Computed values

We ran DFT (PBEsol) on LiFeSn2O6 (R3) (remark: not the ground state) and found that its wavenumber of the lowest-lying optical phonon at the Brillouin zone centre (negative if imaginary) is 139.8 cm^-1.
When Al2GaP3 (Imm2) is calculated with r2SCAN meta-GGA, the unit-cell edge length a is 3.866 Å, the b-axis length is 11.60 Å, the c lattice constant is 5.463 Å, the mass density is 2.937 g/cm^3, the ⟨dNN⟩ is 2.366 Å and the shortest Al–X distance (X in the first shell) is 2.366 Å.
When ordered Sn2.5Si1.5Pb (R3m) (constrained to the Sn5Ge2Si3 lattice) is calculated with DFT (PBEsol), the density of states N(E) averaged over approximately EF ± 0.2 eV is 0.228 states/eV per atom.
When HfIn3Nb2Ti6 (Cmmm) is calculated with PET-OMat-S (machine-learned potential) (remark: without LO-TO splitting), the highest Γ-point phonon frequency is 238 cm^-1.
When CCaN2 (R-3m) is calculated with DFT (PBEsol) (remark: doubtful: it relaxed to a cell whose proportions differ from the given one's by over 8%), the volume per atom is 14 Å^3/atom. Experimentally, CCaN2 (R-3m) has a volume of 14.54 Å³/atom (diffraction).
When AgInLaSr (F-43m) is calculated with LAK, the formation enthalpy is -0.4 eV/atom.
We ran r2SCAN meta-GGA on CrB-type HfNi and found that its formation enthalpy is -0.5 eV/atom. Measurements on HfNi (Cmcm) find a formation enthalpy of -96.6 kJ/mol (298 K, direct synthesis calorimetry).
We ran WC on Pb4SSe2Te (C2/m) (remark: doubtful: it includes the strain energy of another functional's geometry) and found that its formation enthalpy is -0.5 eV/atom.
When CaCu2Se2SiTe2 (C2) is calculated with PET-MAD-S 1.6 (machine-learned potential) (remark: without LO-TO splitting), the highest Γ-point phonon frequency is 390 cm^-1.
When InSr4Zn (P4/mmm) is calculated with r2SCAN meta-GGA, the phonon resistivity ρph perpendicular to c at T = 300 K is 45.84 μΩ-cm, the e-ph resistivity at 300 K (I ∥ c) is 40.70 μΩ-cm, the λep is 0.358 and the electron mean free path at 300 K is 5.889 nm.
We ran MACE-MPA-0 (machine-learned potential) on CuHg2InS3Te (P1) and found that its incompressibility is 46 GPa.
We ran DFT (PBEsol) on LiAgO (F-43m) (remark: doubtful: the cell is unstable against strain in DFT) and found that its elastic modulus C11 is 134.2 GPa, its elastic modulus C12 is 61.27 GPa and its elastic modulus C44 is -413.2 GPa.
When AlAs2In2N (I-4m2) (+1% (001) biaxial strain) is calculated with PET-OMat-S (machine-learned potential), the volume per atom is 23 Å^3/atom.
When ordered Hg0.25Zn0.75S (P-43m) is calculated with GW (G0W0 from HSE06), the calculated bandgap is 2.7 eV.
When AlGaPt2Zr2 (P-6m2) is calculated with r2SCAN meta-GGA, the volume per atom is 17 Å^3/atom.
When Mo2O6TiV (R3) (+1.2% (0001) biaxial strain) is calculated with r2SCAN+D3(BJ)-ATM (remark: doubtful), the calculated bandgap is 0.0 eV.